| formula | symmetry | case | measured | functional | remark | result |
|---|---|---|---|---|---|---|
| Tl2PtF6 | P-3m1, no. 164 | - | - | HSE | - | net magnetic moment 0.00 μB per atom |
| CsAlSiO4 | C2/m, no. 12 | - | - | r2SCAN+rVV10 | - | shear modulus 40 GPa; Young's modulus 98 GPa |
| KSF | P-3m1, no. 164 | - | K2SiF6 (Fm-3m): volume 14.99 Å³/atom (diffraction) | r²SCAN | - | volume 13.3 Å³ per atom |
| Tl2CuPS4 | C2, no. 5 | - | - | r²SCAN | - | mass that the first step takes up as O2 3.8 % |
| double perovskite La2FeCrO6 | R-3 | - | - | r2SCAN+U | - | calculated least direct gap 2.03 eV |
| LaCeLu2O6 | Pmc21 | - | - | r2SCAN+U | the magnetic order is undecided | net magnetic moment 0.10 μB per atom |
| LiCu4FeO8 | C2/m, no. 12 | - | - | r²SCAN | - | formation energy -0.94 eV per atom |
| Li2Y2CdTe5 | R3m, no. 160 | - | - | HSE | - | calculated band gap 1.41 eV |
| Mn2Co4SnGe | R-3m, no. 166 | - | - | r²SCAN | - | largest atomic moment 3.25 μB; magnetisation 1.20 T; size of the spin polarisation at Fermi level 59 %; lead of parallel spins over the best other order 47 meV per magnetic atom |
| FeAsTe | P21/c | no spin | - | r²SCAN | - | bulk modulus 118 GPa |
| Sm2Rh11 | P-3m1 | - | - | GGA-PBE | 4f moments left out | net magnetic moment 0.00 μB per atom |
| Nd3SbO7 | Cmcm | - | - | r2SCANh | - | volume 14.5 Å³ per atom |
| tungsten tetrachloride oxide | I4, no. 79 | - | formation enthalpy -671 kJ/mol, or -1.16 eV/atom (298 K) | r²SCAN | - | formation energy -1.39 eV per atom |
| (H3O)Na2(HF)(HF2)2F | C2/m, no. 12 | - | - | r2SCAN+rVV10 | - | net magnetic moment 0.00 μB per atom |
| K2CrI4F | P4/mmm, no. 123 | - | - | r2SCAN+U | - | formation energy -1.50 eV per atom |
| Be2OF2 | I-4m2, no. 119 | - | - | r²SCAN | - | calculated band gap 8.82 eV |